First-principles data

DFT-r2SCAN run on B1 AgCl finished: electronic dielectric constant = 4.52; vs expt.: electronic permittivity = 4 (square of refractive index)
r²SCAN0 run on rock salt SrS finished: electronic dielectric constant = 4.00; vs expt.: electronic permittivity = 4.4 (rock-salt)
HSEsol run on scheelite-type KIO4 finished: electronic dielectric constant = 2.57
DFT-PBE run on chalcopyrite ZnSiAs2 (I-42d) finished: electronic dielectric constant = 13.2; vs expt.: electronic permittivity = 10.308 (in the basal plane)
DFT-r2SCAN run on corundum-type Nb2Mg4O9 finished: electronic dielectric constant = 3.80
r²SCAN0 run on hexagonal InYO3 (P6_3cm) finished: electronic dielectric constant = 3.61
HSEsol run on alpha-BeO finished: electronic dielectric constant = 2.95; vs expt.: electronic permittivity = 2.95 (square of refractive index)
PBE0 run on Mn4Nb2O9 (P-3c1) finished: electronic dielectric constant = 4.53
r²SCAN0 run on BIBO (BiB3O6) finished: electronic dielectric constant = 3.09; vs expt.: electronic permittivity = 2.9 (monoclinic, single crystal, along b, 300 K, polarized IR reflectivity)
BLYP run on thortveitite-type Mn2P2O7 (C2/m) finished: electronic dielectric constant = 3.39
DFT-HSE06 run on ZnTe finished: electronic dielectric constant = 7.35; vs expt.: electronic permittivity = 7.28
PBE+D3 run on perovskite TaKO3 finished: electronic dielectric constant = 5.37; vs expt.: electronic permittivity = 4.592
r²SCAN+D3 run on rock-salt CsF (Fm-3m) finished: electronic dielectric constant = 2.29; vs expt.: electronic permittivity = 2.16 (293 K)
r²SCANh run on rhombohedral NbLiO3 (R3c) finished: electronic dielectric constant = 4.63; vs expt.: electronic permittivity = 4.5 (single crystal, at 1060 nm, square of refractive index at 1.06 um)
BLYP run on wolframite-type MnMoO4 (P2/c) finished: electronic dielectric constant = 11.8
DFT-HSE06 run on N6H24Sb4S3O12F12 (P3), on the HSE06+D3 structure finished: electronic dielectric constant = 2.44